ScZrCo2Si2 (10-1) surface [P2_1/m, no. 11]
functional: r²SCAN
surface energy: 1.77 J/m²

Ba2AuAs [Fm-3m, no. 225]
functional: r²SCAN
bulk modulus: 39 GPa

GeSe2 [P2_1/c, no. 14]
functional: r2SCAN+D4
shear modulus: 8 GPa
Young's modulus: 19 GPa
measured: GeSe2 (amorphous): shear modulus = 10 GPa, Young's modulus = 27.5 GPa

Ti2BN [Cm, no. 8]
functional: r²SCAN
bulk modulus: 235 GPa

K8Sr8Sn8HCl38F [P1, no. 1]
functional: r2SCAN+rVV10
bulk modulus: 27 GPa

NaCa2Mg8Rh4 (114) surface [I4/mmm, no. 139]
functional: r²SCAN
surface energy: 0.93 J/m²

BIG (Bi3Fe5O12)
functional: r2SCAN+rVV10
bulk modulus: 155 GPa

SbSe2 [P-3m1]
functional: r2SCAN+rVV10
formation energy: -0.18 eV per atom

W3SeF16 [P1, no. 1]
functional: r2SCAN+rVV10
density: 5.12 g/cm³
energy above competing phases: 30 meV/atom
cohesive energy: 4.79 eV/atom

Au2CrAl [I4/mmm, no. 139]
functional: r²SCAN
theoretical band gap: 0.00 eV

LiBaAgSnS4 [I-4]
functional: HSE
theoretical band gap: 2.44 eV

La3AsTe3 [I4132]
functional: r2SCAN+rVV10
volume: 36.8 Å³ per atom

Cu2CdGeO4 [P2/c, no. 13]
functional: r²SCAN
shear modulus: 46 GPa
Young's modulus: 126 GPa

LiZn5V5O17(SO4) [P1, no. 1]
functional: r2SCANh
formation energy: -2.16 eV per atom

NaRh4Si3 [P4/mmm, no. 123]
functional: r²SCAN
volume: 15.5 Å³ per atom

Ta6FeIr [Pm-3, no. 200]
functional: r²SCAN
bulk modulus: 227 GPa

Mg4W13Ru12 (111) surface [I-43m, no. 217]
functional: r²SCAN
surface energy: 2.69 J/m²

Be4TeS3 [Pmn2_1, no. 31]
functional: HSE06 with spin-orbit coupling where it matters, at 300 K
density-of-states mass of the holes in HSE06: 0.72 mₑ

Li2NiO3 [C2/m, no. 12]
functional: r2SCAN+U
theoretical band gap: 1.65 eV

Mg [Pm-3n, no. 223]
functional: r2SCAN+rVV10
volume: 22.7 Å³ per atom
measured: Mg (P63/mmc): volume = 23.24 Å³/atom (diffraction)

NbN [P-62m], (10-11) surface, sites: 2
functional: RPA, on RPBE's structures
adsorption energy of CO in the RPA: -1.07 eV

Y3AsS3 [I4132]
functional: r²SCAN
net magnetic moment: 0.00 μB per atom

Sc3Ti2Si3 (10-10) surface [P6_3/mcm, no. 193]
functional: r²SCAN
remark: on the Sc side of (10−10), C next to Sc, H to Sc and Ti
barrier to splitting gaseous CH4 in r2SCAN: 0.41 eV
barrier to splitting adsorbed CH4 in r2SCAN: 0.63 eV
transition-state energy for splitting CH4 in r2SCAN: 0.41 eV

LiZrCu4 [F-43m, no. 216]
functional: r²SCAN
density: 7.08 g/cm³
energy above competing phases: 36 meV/atom
cohesive energy: 3.91 eV/atom
states at Fermi level: 0.60 per eV per atom

DyICl2 (001) surface [C2/m, no. 12]
functional: r2SCAN+rVV10
surface energy: 0.09 J/m²

HgMo3Te3 [P6_3/m, no. 176]
functional: r²SCAN
shear modulus: 10 GPa
Young's modulus: 25 GPa

CdZn(NH2)F3 [Cmc2_1, no. 36]
functional: HSE
theoretical least direct gap: 4.12 eV
theoretical band gap with spin-orbit coupling: 4.09 eV
density: 4.12 g/cm³
energy above competing phases: 33 meV/atom

HgZnSn2P4 [I-42m], (001) surface
functional: r²SCAN
surface energy: 0.61 J/m²

NaMn11Ge11O32(CO4) [P1, no. 1]
functional: HSE
remark: the magnetic order is undecided
largest atomic moment: 4.27 μB
magnetisation: 0.07 T
lead of parallel spins over the best other order: -20 meV per magnetic atom

LaTaO4 (010) surface [P2/c, no. 13]
functional: r²SCAN
semilocal electron affinity: 2.73 eV
semilocal ionisation energy: 7.16 eV

MgHg3Te4 [I-42m, no. 121]
functional: HSE
theoretical band gap: 0.80 eV

Ta2WB2C2 [P63/mmc]
functional: r²SCAN
remark: the magnetic order is undecided
net magnetic moment: 0.08 μB per atom